## tetragonal Ruddlesden-Popper Sr3Hf2O7 in I4/mmm
HSE06 results
calculated E_gap: 5.27 eV

## Rb3AgC4 in R-3m, start: r²SCAN
GW (G0W0@r2SCAN) results
calculated E_gap: 4.90 eV

## BPH3F5 in R3m
r2SCAN+D4 results
calculated E_gap: 7.13 eV

## CuScS2 in R-3m
r2SCAN+rVV10 results
calculated E_gap: 0.92 eV
lab value: CuScS2 (P3m1): band gap 2.05 eV (powder, diffuse reflection spectroscopy)

## BeMnF4 in I41/amd
r2SCAN+U results
calculated E_gap: 5.60 eV

## Sn4SF6 in R3
rev-vdW-DF2 results
calculated E_gap: 2.52 eV

## CaEuO2 in P4/mmm
r2SCAN results
calculated E_gap: 0.00 eV

## ordered Se2I0.5Br0.5 in P1
HSE06 results
calculated E_gap: 1.38 eV

## Rb2HfTeO6 in Fm-3m
DD-r2SCANH with spin-orbit coupling results
calculated E_gap: 5.10 eV

## HoAgSe2 in P212121
HSE06 results
remark: 4f levels left out
calculated E_gap: 1.99 eV

## Ti2NbN2 in I4/mmm
r2SCAN results
calculated E_gap: 0.00 eV

## LiV2O4 spinel
r2SCAN+U results
calculated E_gap: 0.06 eV

## orthorhombic KH2AsO4
HSE06 results
calculated E_gap: 6.06 eV

## Na4Li6Cr5F24 in I41/a
r2SCAN+U results
calculated E_gap: 2.61 eV

## RbTaN2 in I-42d
PBE results
calculated E_gap: 2.39 eV
lab value: RbTaN2 (Pbca): band gap 2.5 eV (powder, diffuse reflectance)

## CsTl4Br5 in C2/m
HSE06 results
calculated E_gap: 3.15 eV